Calculated properties

DyFe2Co2B [Cmm2]; PBE; lattice constant a 5.033 Å; lattice constant b 8.793 Å; lattice constant c 6.849 Å
ordered ZnS0.5Se0.25Te0.25 [No. 25], -3% biaxial strain parallel to (010); PBEsol; lattice constant a 3.861 Å; lattice constant b 4.079 Å; lattice constant c 10.79 Å; density 5.198 g/cm³; mean distance to the nearest neighbour 2.368 Å; shortest distance from Se to its first shell of neighbours 2.404 Å
anatase titanium dioxide [No. 141], -0.8% biaxial strain parallel to (100); r2SCAN; hole mass (harmonic mean over directions) 1.455 m_e; energy relative to the unstrained cell 1.625 meV/atom; mean in-plane stress, positive in tension -2.682 GPa; vs lab value: unstrained TiO2 (anatase, I41/amd): hole mass = 0.8 m_e
6R-PbI2 [R-3m]; rev-vdW-DF2; volume 42.7 Å³/atom; vs lab value: volume = 41.84 Å³/atom (diffraction)